DFT results

We ran r2SCAN meta-GGA on La1 Pd1 Sn2 in #63 and found that its formation energy is -0.85 eV/atom. When K1 Se3 Tl1 in #14 is calculated with HSE06 hybrid DFT, the calculated band gap E$_g$ is 1.51 eV. We ran LAK on ordered Mg$_{0.5}$Zn$_{0.5}$SiP$_2$ in #82 and found that its formation energy is -0.48 eV/atom. We ran r2SCAN meta-GGA on petedunnite (CaZnSi$_2$O$_6$) and found that its formation energy is -2.87 eV/atom. When Mg2VO3 in P-3m1 (start: HSE06) is calculated with G0W0@HSE06, the G0W0 quasiparticle band gap with an HSE06 starting point is 3.85 eV, the smallest direct QP gap between same-spin bands from one-shot GW on HSE06 is 4.11 eV, the energy separation between spin-up and spin-down conduction band minima from one-shot GW on HSE06 is 0.00 eV and the energy separation between spin-up and spin-down valence band maxima from one-shot GW on HSE06 is 0.00 eV. In experiments on NbN (hexagonal epsilon-NbN, P63/mmc), the shear modulus is 200.5 GPa (ceramic, 300 K, ultrasonic interferometry). In experiments on NbN (hexagonal), the Young's modulus is 480 GPa. We ran r2SCAN meta-GGA on WC-type NbN in #187 and found that its modulus of rigidity is 226 GPa and its modulus of elasticity is 553 GPa. We ran r2SCAN meta-GGA on the (311) surface of zinc-blende AlAs in F-43m (remark: may be polar) and found that its surface energy per unit area is 1.14 J/m^2. Measurements on In1 Na1 S2 (R-3m) find a band gap of 2.3 eV. We ran r2SCAN meta-GGA on In1 Na1 S2 in #166 and found that its calculated band gap E$_g$ is 2.31 eV. We ran r2SCAN meta-GGA on B2 C3 Th2(11$\bar{1}$) surface in #12 and found that its work function Φ is 2.72 eV. When Mn3 S4 Se2 in #61 is calculated with HSE06 hybrid DFT, the net spin moment is 0.00 μB/atom. We ran r2SCAN meta-GGA on Lu1 O4 Pa1 in #123 and found that its density is 10.38 g/cm^3, its formation energy with respect to competing phases is -126 meV atom⁻¹ and its cohesive energy per atom is 7.66 eV/atom. When Ag1 Cr5 S8 in #8 is calculated with r2SCAN meta-GGA, the volume per atom is 19.1 Å³/atom. When Co1 Ge8 Sc4 in #25 is calculated with r2SCAN meta-GGA, the net spin moment is 0.00 μB/atom. We ran r2SCAN meta-GGA on C1 In2 Nb3 in #213 and found that its net spin moment is 0.00 μB/atom. Experimentally, Ba2 Mg1 Mo1 O6 (Fm-3m) has a band gap of 2.7 eV (powder, diffuse reflectance). When Ba2 Mg1 Mo1 O6 in #225 is calculated with HSE06 hybrid DFT, the calculated direct band gap is 3.50 eV. We ran HSE06 hybrid DFT on PbTi2O6 in P-31m and found that its calculated direct band gap is 2.84 eV. When Ag3 F12 Mg4 in #204 is calculated with r2SCAN meta-GGA, the formation energy is -2.88 eV/atom. When Fe$_2$O(BO$_3$) warwickite in #14 is calculated with r2SCAN+U, the net spin moment is 0.00 μB/atom. When Er3 S6 Sc1 in #11 is calculated with HSE06 hybrid DFT, the density is 5.70 g/cm^3 and the formation energy with respect to competing phases is 18 meV atom⁻¹. We ran HSE06 hybrid DFT on Ba2 S4 Sn1 in #14 and found that its calculated direct band gap is 3.02 eV and its calculated E$_g$ (with SOC) is 3.01 eV. We ran optB86b-vdW on Hf1 S1 Se2 in #11 and found that its exfoliation energy per unit area is 24.4 meV/Å², its single-layer E$_{vac}$ − E$_{VBM}$ (E$_{vac}$ − E$_F$ for a metal) is 5.62 eV, its net magnetic moment per unit area of a freestanding monolayer is 0 μB per nm², its calculated monolayer E$_g$,dir − E$_g$ is 0.24 eV and its calculated band gap shift of the free-standing single layer relative to the bulk is 0.109 eV. When CdSnP2 (I-42d) is measured, the formation enthalpy is -89.8 kJ/mol. We ran r2SCAN meta-GGA on chalcopyrite CdSnP2 in I-42d and found that its formation energy is -0.18 eV/atom. We ran r2SCAN meta-GGA on Bi5 Ir2 O12 in #12 and found that its density is 9.79 g/cm^3, its cohesive energy per atom is 4.27 eV/atom and its electronic density of states at the Fermi level N(E$_F$) is 0.24 per eV per atom. We ran r2SCAN meta-GGA on O5 Ru2(301) surface in #15 and found that its work function Φ is 6.33 eV.